Computed values

Calculations on Co3Pt3Cu2 (R3m, #160) with EAM (force field) (remark: without LO-TO splitting) yield a highest-frequency Γ mode without LO–TO splitting of 287 1/cm.
With MACE-MPA-0 (machine-learned potential), we obtain for PbZrO3 (lead zirconate) (P4mm, #99) (remark: without LO-TO splitting) a highest-frequency Γ mode without LO–TO splitting of 552 1/cm.
With RPBE, we obtain for rock-salt zirconium nitride (Fm-3m, #225) (remark: without LO-TO splitting) a highest-frequency Γ mode without LO–TO splitting of 464 1/cm.
With GGA-PBEsol, we obtain for an atomically thin sheet of GeBrI (remark: without LO-TO splitting) a highest-frequency Γ mode without LO–TO splitting of 201 1/cm.
Calculations on LiBiH6 (R-3) with PET-MAD-S 1.6 (machine-learned potential) (remark: without LO-TO splitting) yield a highest-frequency Γ mode without LO–TO splitting of 1355 1/cm.
With GGA-PBEsol, we obtain for InAlO3 (P6_3/mmc, #194) (external pressure of 4.5 GPa) (remark: without LO-TO splitting) a highest-frequency Γ mode without LO–TO splitting of 786 1/cm.
Calculations on SrCePdO4 (I4mm, #107) with SevenNet-l3i5 (machine-learned potential) (remark: without LO-TO splitting) yield a highest-frequency Γ mode without LO–TO splitting of 645 1/cm.
Calculations on TiTa (Cmmm) (+1.2% uniaxial strain along [100]) with EAM (force field) (remark: without LO-TO splitting) yield a highest-frequency Γ mode without LO–TO splitting of 241 1/cm.
Calculations on Li2GeO3 (lithium metagermanate) (Cmc2_1, #36) (-0.5% (010) biaxial strain) with r²SCAN (remark: without LO-TO splitting) yield a highest-frequency Γ mode without LO–TO splitting of 813 1/cm.
Calculations on In2GaPSb2 (P3m1, #156) with DFT-LDA (remark: without LO-TO splitting) yield a highest-frequency Γ mode without LO–TO splitting of 309 1/cm.
With GGA-PBE, we obtain for AlCu (Pmmn, #59) (remark: without LO-TO splitting) a highest-frequency Γ mode without LO–TO splitting of 333 1/cm.
Calculations on ordered HgS0.5Se0.5 (P3m1, #156) (-2.4% (0001) biaxial strain) with MACE-MPA-0 (machine-learned potential) (remark: without LO-TO splitting) yield a highest-frequency Γ mode without LO–TO splitting of 230 1/cm.
Calculations on Ge (germanium) with PET-OMat-S (machine-learned potential) (remark: without LO-TO splitting) yield a highest-frequency Γ mode without LO–TO splitting of 277 1/cm. When it is measured, the highest zone-centre phonon is 300.7 cm⁻¹ (diamond, single crystal, 298 K, Raman scattering).
Calculations on an atomically thin sheet of MoS2 (molybdenum disulfide) (uniaxial strain εyy = +1.6%, y in-plane and ⊥ shortest lattice vector) with GGA-PBEsol (remark: without LO-TO splitting) yield a highest-frequency Γ mode without LO–TO splitting of 469 1/cm.
With MACE-MPA-0 (machine-learned potential), we obtain for NaO (sodium peroxide) (P4_2/mmc, #131) (remark: without LO-TO splitting) a highest-frequency Γ mode without LO–TO splitting of 334 1/cm. Experiment gives NaO (P-62m) a highest zone-centre phonon of 794 cm⁻¹ (powder, Raman).
With GGA-PBEsol, we obtain for titanium dioxide-II (uniaxially strained by -1.5% along [001], zero transverse strain) (remark: without LO-TO splitting) a highest-frequency Γ mode without LO–TO splitting of 819 1/cm. When unstrained TiO2 (rutile, P42/mnm) is measured, the highest zone-centre phonon is 826 cm⁻¹ (Raman-active B2g mode).
With GGA-PBEsol, we obtain for AgCoO2 (silver cobalt oxide) (R-3m, #166) (shear strain of +1.5% between the [0001] and [11-20] directions) (remark: without LO-TO splitting) a highest-frequency Γ mode without LO–TO splitting of 625 1/cm.
With WC, we obtain for HYO2 (Pmn2_1, #31) (remark: without LO-TO splitting) a highest-frequency Γ mode without LO–TO splitting of 2444 1/cm.
Calculations on ordered Mg0.5Zn0.5Se0.5Te0.5 (Pmm2, #25) (+0.5% (001) biaxial strain) with WC (remark: without LO-TO splitting) yield a highest-frequency Γ mode without LO–TO splitting of 278 1/cm.
Calculations on ZnSiO3 (zinc metasilicate) (C2/m, #12) (+2% strain applied along the [010] axis) with GGA-PBE (remark: without LO-TO splitting) yield a highest-frequency Γ mode without LO–TO splitting of 878 1/cm.
With rev-vdW-DF2, we obtain for h-BN (P63/mmc) (+2% uniaxial strain along [11-20]) (remark: without LO-TO splitting) a highest-frequency Γ mode without LO–TO splitting of 1320 1/cm. In experiments on unstrained BN (hexagonal, AA' stacking, P63/mmc), the highest zone-centre phonon is 1366 cm⁻¹ (Raman spectroscopy).
With PET-OMAD-S (machine-learned potential), we obtain for Al2NP (R3m, #160) (remark: without LO-TO splitting) a highest-frequency Γ mode without LO–TO splitting of 647 1/cm.
With GGA-PBEsol, we obtain for hexagonal tungsten disilicide (P6_222, #180) (+1% (11-20) biaxial strain) (remark: without LO-TO splitting) a highest-frequency Γ mode without LO–TO splitting of 411 1/cm. In experiments on WSi2 (I4/mmm), the highest zone-centre phonon is 450 cm⁻¹ (film, Raman scattering).
Calculations on Cs2PbSnF6 (P4/mmm) with SevenNet-0 (machine-learned potential) (remark: without LO-TO splitting) yield a highest-frequency Γ mode without LO–TO splitting of 334 1/cm.